Pb3Ti2SnO9 (Pm) / r2SCAN meta-GGA / volume: 13 Å³/atom
cubic perovskite PbCrO3 (Pm-3m), keeping the PbTiO3 lattice / GGA-PBE / bulk modulus: 128 GPa [lab value: unstrained PbCrO3 (Pm-3m): bulk modulus = 60 GPa (powder, 300 K, synchrotron X-ray diffraction in a diamond-anvil cell with neon)]
Sr2CaMoO6 (Fm-3m) / GGA-PBEsol (remark: doubtful) / hole mass (harmonic mean over directions): 1.532 m_e
Li2I3 (R-3c) / GGA-PBE / density of states within about 0.2 eV of the Fermi level: 0.971 states/eV per atom
CuGaS2 (P3m1), +2% biaxial strain in the (10-10) plane / r2SCAN meta-GGA (remark: doubtful: the average over energy may be far from the value at the Fermi level itself, and can even change the other way) / density of states within about 0.2 eV of the Fermi level: 0.110 states/eV per atom
A15 trichromium silicide / PET-OMat-S (machine-learned potential) / volume: 11 Å³/atom [lab value: volume = 11.81 Å³/atom (diffraction)]
Pb2ZrGeN4 (Cm), pressure: 5 GPa / GGA-PBEsol / longest distance from Ge to its first shell of neighbours: 1.867 Å / change in volume: -5.140 %
Ta3WN4 (Imm2), +2% biaxial (010) strain at constant perpendicular cell length / SevenNet-l3i5 (machine-learned potential) / energy relative to the unstrained cell: 20.12 meV/atom / mean in-plane stress, positive in tension: 14.55 GPa
tetragonal CsAuCl3 perovskite / GGA-PBEsol (remark: doubtful) / mean electronic relative permittivity: 12.76 / long-wavelength refractive index (mean over directions): 3.572
W2Mo2Se5Te3 (P3m1), +2.4% shear, axes [11-20] and [1-100] / HSE06@PBE / theoretical band gap: 0.7 eV
FeCoB2 (Imma) / PET-OMat-S (machine-learned potential) / lowest optical phonon at the zone centre (negative if imaginary): 175.0 cm⁻¹
SiGe (P3m1) / HSE06 hybrid DFT / theoretical smallest direct gap: 1.150 eV
InGa3Sb4 (R3m) / GGA-PBE / lattice constant a: 4.473 Å / lattice constant c: 43.81 Å / density: 5.322 g/cm³ / mean distance to the nearest neighbour: 2.709 Å / shortest distance from Ga to its first shell of neighbours: 2.687 Å / longest distance from Ga to its first shell of neighbours: 2.723 Å
Pd3Ni3Sn2 (Pmm2) / SCAN / density of states within about 0.2 eV of the Fermi level: 0.533 states/eV per atom
SnCdSeTe, atomically thin sheet / WC (remark: doubtful) / work function: 4.5 eV
carbon (R-3m), uniaxial strain ∥ [1-100]: -0.5% / rev-vdW-DF2 / volume: 9 Å³/atom [lab value: unstrained C (Fd-3m): volume = 5.67 Å³/atom (diffraction)]
Pb2SSe, atomically thin sheet / GGA-PBEsol (remark: without LO-TO splitting) / highest zone-center phonon: 244 cm-1
SbAl3N4 (P-43m) / GGA-PBE (remark: doubtful: it includes the strain energy of another functional's geometry) / formation energy: -0.6 eV/atom
LaY2LuO6 (P3m1) / SevenNet-0+D3(BJ) (machine-learned potential) / bulk modulus: 141 GPa
YCu4Al8 (I4/mmm) / PET-MAD-S 1.6 (machine-learned potential) / volume: 15 Å³/atom
TiHf3Se2Te6 (P3m1) / r2SCAN+rVV10 (remark: doubtful: it includes the strain energy of another functional's geometry) / formation energy: -0.9 eV/atom
zirconium sulfocarbide MAX phase, ε_biax = +1.2% in the (11-20) plane / DFT-LDA / density of states within about 0.2 eV of the Fermi level: 0.203 states/eV per atom
AlBSb2 (R3m) / GGA-PBEsol / volume: 23 Å³/atom
VHfSi2 (P21/m) / vdW-DF-cx (remark: doubtful: it includes the strain energy of another functional's geometry) / formation energy: -0.6 eV/atom